DFT (PBE) gives Al substituting for Sn (AlSn) (site 2 of 2) in Sn2Si3Ge5 [Cm, monoclinic] (1 in 6) a lattice constant a of 7.086 Å, a lattice constant b of 4.092 Å, a lattice constant c of 17.14 Å, a mean distance from the doped site to its 4 nearest neighbours of 2.513 Å and a change in volume per atom of -1.780 %. DFT (PBEsol) predicts that Ge11Si [P3m1] has a lattice constant a of 4.006 Å and a lattice constant c of 19.61 Å. DFT (PBE) predicts that Sb substituting for Hg (SbHg) (site 1 of 4) in MgHg4S5 [Cm, monoclinic] (1 in 12) has a lattice constant a of 7.261 Å, a lattice constant b of 4.212 Å, a lattice constant c of 17.33 Å, a mean distance from the doped site to its 4 nearest neighbours of 2.646 Å and a change in volume per atom of 0.817 %. DFT-LDA predicts that zirconium titanate [P2_1, monoclinic] has a lattice constant a of 4.904 Å, a lattice constant b of 5.025 Å, a lattice constant c of 5.064 Å, a density of 5.475 g/cm³, a mean distance to the nearest neighbour of 1.974 Å and a β of the conventional cell of 99.16 °. Measurements on ZrTiO4 (orthorhombic, Pbcn) find a density of 5.15 g/cm³ (theoretical density from unit cell). DFT-LDA predicts that N substituting for O in LiAlC2O6 [R-3] (1 in 24) has a lattice constant a of 4.501 Å, a lattice constant c of 14.28 Å, a mean distance from the doped site to its nearest neighbour of 1.300 Å and a change in volume per atom of 0.676 %. rev-vdW-DF2 predicts that Mo2SeTe3 [Pmm2, orthorhombic] has a lattice constant a of 3.476 Å, a lattice constant b of 13.88 Å and a lattice constant c of 6.016 Å. DFT (PBEsol) predicts that Pb substituting for In (PbIn) in LaPd2In [P6_3/mmc, hexagonal] (1 in 8) has a lattice constant a of 4.639 Å, a lattice constant c of 9.190 Å, a mean distance from the doped site to its 6 nearest neighbours of 2.826 Å and a change in volume per atom of 0.354 %. DFT (PBEsol) predicts that ZrGe3O8 [P2/m, monoclinic] has a lattice constant a of 4.530 Å, a lattice constant b of 2.979 Å, a lattice constant c of 9.119 Å, a density of 5.900 g/cm³, a mean distance to the nearest neighbour of 1.917 Å and a β of the conventional cell of 90.32 °. DFT (PBE) predicts that In3Ga2 [I4/mmm] has a lattice constant a of 3.392 Å, a lattice constant c of 20.96 Å, a density of 6.661 g/cm³, a mean distance to the nearest neighbour of 3.086 Å and a shortest distance between two atoms of 2.868 Å. DFT (PBE) predicts that Cl substituting for O (ClO) (site 1 of 2) in potassium peroxide [P-62m, hexagonal] (1 in 18) has a lattice constant a of 7.175 Å, a lattice constant c of 5.434 Å, a mean distance from the doped site to its nearest neighbour of 2.913 Å and a change in volume per atom of 7.075 %. DFT (PBE) gives rhombohedral chromium(III) selenide a lattice constant a of 6.349 Å and a lattice constant c of 17.63 Å. When it is measured, a = 6.25, c = 17.28 Å (diffraction). DFT (PBEsol) gives LiAsSe2 [C2/m, monoclinic] a lattice constant a of 7.657 Å, a lattice constant b of 7.671 Å, a lattice constant c of 5.581 Å, a density of 4.866 g/cm³, a mean distance to the nearest neighbour of 2.492 Å and a mean distance from As to its 3 nearest neighbours of 2.502 Å. DFT (PBEsol) gives Cd substituting for Al (site 3 of 3) in LuAl3N4 [P3m1] (8.33% Cd) a lattice constant a of 3.266 Å, a lattice constant c of 10.51 Å, a mean distance from the doped site to its 4 nearest neighbours of 2.194 Å and a change in volume per atom of 2.567 %. DFT (PBE) gives TiSiC2 [P3m1] a lattice constant a of 3.206 Å and a lattice constant c of 15.96 Å. DFT (PBE) gives Si4C3Ge [P-43m] a lattice constant a of 4.698 Å. DFT (PBE) predicts that lithium arsenide [Fm-3m, cubic] has a lattice constant a of 6.154 Å. As measured, it has a = 6.214 Å (powder X-ray diffraction). DFT (PBE) gives In2PAs [R3m] a lattice constant a of 4.294 Å, a lattice constant c of 21.05 Å, a density of 4.973 g/cm³, a mean distance to the nearest neighbour of 2.607 Å and a shortest distance between two atoms of 2.584 Å. DFT (PBEsol) gives HfTi3C2N2 [Pmm2, orthorhombic] a lattice constant a of 3.074 Å, a lattice constant b of 4.318 Å and a lattice constant c of 6.158 Å. DFT (r2SCAN) gives TaVC [P3m1, trigonal] a lattice constant a of 3.013 Å and a lattice constant c of 4.727 Å. PBE+D3(BJ) predicts that niobium diselenide [P6_3/mmc, hexagonal] has a lattice constant a of 3.420 Å, a lattice constant c of 12.13 Å, a density of 6.778 g/cm³, a mean distance to the nearest neighbour of 2.590 Å and a mean spacing of the layers of 6.067 Å. In the lab, it shows a = 3.449 Å (2H) and a density of 6480 kg/m³, or 6.48 g/cm³. DFT (PBEsol) predicts that Si substituting for Ga (site 2 of 2) in Ga2AlInO6 [R3] (1 in 8) has a lattice constant a of 5.091 Å, a lattice constant c of 13.59 Å, a mean distance from the doped site to its 6 nearest neighbours of 1.858 Å and a change in volume per atom of 0.105 %. DFT (PBEsol) gives S substituting for As (SAs) in Ga2NAs [R3m, rhombohedral] (1 in 7) a lattice constant a of 3.584 Å, a lattice constant c of 17.89 Å, a mean distance from the doped site to its 4 nearest neighbours of 2.356 Å and a change in volume per atom of -0.338 %. DFT (PBEsol) predicts that CuAu-ordered AlInAs2 [P-4m2, tetragonal] (under +2.4% of biaxial strain in the (001) plane (on the ordered crystal's own axes)) has a lattice constant a of 4.258 Å and a lattice constant c of 5.715 Å. DFT-LDA gives AlB2-type magnesium diboride a lattice constant a of 3.039 Å, a lattice constant c of 3.463 Å, a density of 2.753 g/cm³, a mean distance to the nearest neighbour of 1.991 Å and a shortest distance between two atoms of 1.755 Å. Experiment gives it a = 3.086, c = 3.524 Å (hexagonal AlB2-type, ceramic, X-ray diffraction) and a density of 2.57 g/cm³ (hexagonal, 298 K).